Computed values

Formula & Symmetry & System & Functional & Result & experiment \\
\hline
PbLuCuS3 & Cmcm & - & r2SCAN with spin-orbit coupling & r2SCAN spin splitting at the valence band maximum 0.000 meV; Rashba parameter at the VBM (r2SCAN) 0.00 eV Å; r²SCAN spin-splitting energy ΔE at the CBM 0.000 meV; Rashba parameter at the conduction band minimum (r2SCAN) 0.00 eV Å; valley splitting Δ_v of the valence band edge at the r²SCAN level 0.000 meV & - \\
B4 Mo1 Nb1 & #191 & - & GGA-PBE & ρ 7.11 g/cm³; energy above the lowest-energy combination of other phases 81 meV/atom; energy of cohesion 6.89 eV atom⁻¹; electronic density of states at the Fermi level N(E_F) 0.42 per eV per atom & - \\
manganese metavanadate & #21 & - & r²SCAN & largest atomic magnetic moment 3.79 μB; μ_0M_s 0.00 T; energetic preference for ferromagnetism over the lowest-lying alternative ordering -6 meV per magnetic atom & - \\
Al₂Si₃O₈(OH)₂·H₂O & #1 & - & r2SCAN+D4 & calculated energy band gap 5.91 eV & - \\
Be1 Co1 Ta4 & #124 & - & r²SCAN & ρ 14.52 g/cm³; energy above the lowest-energy combination of other phases 27 meV/atom; energy of cohesion 6.88 eV atom⁻¹; electronic density of states at the Fermi level N(E_F) 0.85 per eV per atom & - \\
Ag1 Li2 Sn1 & #225 & - & r²SCAN & ρ 5.87 g/cm³; energy above the lowest-energy combination of other phases 88 meV/atom; energy of cohesion 2.61 eV atom⁻¹; electronic density of states at the Fermi level N(E_F) 0.28 per eV per atom & - \\
Co2 O5 Rb2 & #12 & - & r2SCAN+U & atomic volume 15.3 Å³ per atom & - \\
cesium iodate & #160 & - & r²SCAN & ρ 4.96 g/cm³; energy above the lowest-energy combination of other phases -84 meV/atom; energy of cohesion 3.11 eV atom⁻¹ & CsIO3 (cubic, Pm-3m): density 4.85 g/cm³ \\
O4 Se1 Tc1 & #12 & treated as non-magnetic & r2SCAN+rVV10 & ρ 5.58 g/cm³; energy of cohesion 4.61 eV atom⁻¹; electronic density of states at the Fermi level N(E_F) 0.237 per eV per atom & - \\
Br6 Na3 W1 & #148 & - & r2SCAN+rVV10 & ρ 4.35 g/cm³; energy above the lowest-energy combination of other phases 90 meV/atom; energy of cohesion 3.28 eV atom⁻¹ & - \\
Mn3 Mo2 O12 Sr3 & #1 & - & r2SCAN+U & net spin moment 0.00 μ_B/atom & - \\
Cs1 O8 P2 Ru1 & #12 & - & r²SCAN & energy above the lowest-energy combination of other phases -12 meV/atom & - \\
Cl5 Li1 Tl4 & #83 & - & r²SCAN & calculated energy band gap 3.11 eV & - \\
cesium antimony bromide & #164 & - & r2SCAN+rVV10 & atomic volume 36.6 Å³ per atom & volume 37.80 Å³/atom (diffraction) \\
Ir3 Os2 Ta2 Zr3 & #71 & - & GGA-PBE & formation energy per atom -0.60 eV atom⁻¹ & - \\
Al1 Er1 Pt1 & #189 & - & GGA-PBE & atomic volume 19.5 Å³ per atom & - \\
vanadium dioxide & #61 & - & r²SCAN & atomic volume 10.2 Å³ per atom & VO2 (P21/c): volume 9.84 Å³/atom (diffraction) \\
rubidium lead bromide & #63 & - & r2SCAN+rVV10 & net spin moment 0.00 μ_B/atom & - \\
Au1 Cl3 Rb1 & #12 & - & HSE & calculated direct gap E_g^dir 2.04 eV; calculated band gap including spin-orbit coupling 1.88 eV & - \\
Co1 Fe1 O4 V1 & #74 & - & r²SCAN & atomic volume 10.4 Å³ per atom & - \\
silver sulfide & #141 & - & HSE & calculated energy band gap 0.00 eV & Ag2S (P21/c): band gap 1.0 eV (diffuse reflectance spectroscopy) \\
Br1 K1 O4 Si2 & #166 & - & r2SCAN+rVV10 & formation energy per atom -2.71 eV atom⁻¹ & - \\
Br3 In1 Tl2 & #63 & - & HSE & calculated energy band gap 2.23 eV & - \\
Rh2 Ti1 & #181 & - & GGA-PBE & ρ 9.46 g/cm³; energy above the lowest-energy combination of other phases 210 meV/atom; energy of cohesion 6.10 eV atom⁻¹; electronic density of states at the Fermi level N(E_F) 1.68 per eV per atom & - \\
B4 Co6 Lu1 Sc1 & #191 & - & r²SCAN & atomic volume 10.2 Å³ per atom & - \\
potassium hexafluorophosphate & #148 & - & HSE & calculated direct gap E_g^dir 10.29 eV & - \\
Br6 Ca2 Th1 & #156 & - & r2SCAN+rVV10 & ρ 4.65 g/cm³; energy above the lowest-energy combination of other phases 33 meV/atom; energy of cohesion 4.24 eV atom⁻¹ & - \\
Ca1 O5 Yb4 & #87 & treated as non-magnetic & r²SCAN & ρ 9.89 g/cm³; energy of cohesion 5.62 eV atom⁻¹; electronic density of states at the Fermi level N(E_F) 0.46 per eV per atom & - \\
Cl4 Cu3 & #215 & - & r2SCAN+D3 & largest atomic magnetic moment 0.25 μB; μ_0M_s 0.08 T; absolute spin polarisation at the Fermi level 85 %; energetic preference for ferromagnetism over the lowest-lying alternative ordering 5.4 meV per magnetic atom & - \\
N1 Si1 U3 & #221 & - & r²SCAN & atomic volume 19.8 Å³ per atom & - \\
Ir2 La1 Sn2 & #129 & - & r²SCAN & ρ 11.53 g/cm³; energy above the lowest-energy combination of other phases -23 meV/atom; energy of cohesion 5.62 eV atom⁻¹; electronic density of states at the Fermi level N(E_F) 0.53 per eV per atom & - \\
Au2 Hg1 Rb2 & #72 & - & GGA-PBE & ρ 6.31 g/cm³; energy above the lowest-energy combination of other phases 56 meV/atom; energy of cohesion 1.80 eV atom⁻¹ & - \\